formula; space group; case; method; result; measured
titanium diphosphide (TiP2); Pnma; compare: mixture; PBEsol; "volume in PBEsol 13.73 Å³ per atom; formation energy in PBEsol -0.963 eV per atom"; -
TiGeO4; I4_1md; compare: mixture; PBEsol; "volume in PBEsol 9.91 Å³ per atom; formation energy in PBEsol -2.384 eV per atom"; -
cubic perovskite KPaO3; -; compare: elements; PBEsol; "volume in PBEsol 16.33 Å³ per atom; formation energy in PBEsol -3.155 eV per atom"; -
CaCuBi; P6_3/mmc; compare: mixture; PBEsol; "volume in PBEsol 23.97 Å³ per atom; formation energy in PBEsol -0.491 eV per atom"; -
Ti3ZnN; Cmcm; compare: mixture; PBEsol; "volume in PBEsol 13.23 Å³ per atom; formation energy in PBEsol -0.993 eV per atom"; -
cobalt triphosphide (CoP3); Im-3; compare: elements; PBEsol; "volume in PBEsol 13.93 Å³ per atom; formation energy in PBEsol -0.626 eV per atom"; volume 14.33 Å³/atom (diffraction), formation enthalpy -48.9 kcal/mol (298 K)
PdAu3; I4/mmm; compare: elements; PBEsol; "volume in PBEsol 16.32 Å³ per atom; formation energy in PBEsol -0.083 eV per atom"; PdAu3 (alloy, Fm-3m): formation enthalpy -32 kJ/mol (298 K, direct reaction calorimetry)
ZrTi5N6; C2/m; compare: mixture; PBEsol; "volume in PBEsol 9.74 Å³ per atom; formation energy in PBEsol -1.887 eV per atom"; -
K5Te3; I4/m; compare: mixture; PBEsol; "volume in PBEsol 36.61 Å³ per atom; formation energy in PBEsol -0.957 eV per atom"; volume 38.71 Å³/atom (diffraction)
Sc2Fe; I4/mmm; compare: elements; PBEsol; "volume in PBEsol 18.11 Å³ per atom; formation energy in PBEsol -0.142 eV per atom; largest moment on an atom in PBEsol 0.00 μB"; -
MgPd2Sn2; P-3m1; compare: elements; PBEsol; "volume in PBEsol 19.41 Å³ per atom; formation energy in PBEsol -0.577 eV per atom"; -
Zr2PbC MAX phase; -; compare: elements; PBEsol; "volume in PBEsol 18.17 Å³ per atom; formation energy in PBEsol -0.762 eV per atom"; -
cubic antiperovskite K3OBr; -; compare: mixture; PBEsol; "volume in PBEsol 27.57 Å³ per atom; formation energy in PBEsol -1.346 eV per atom"; -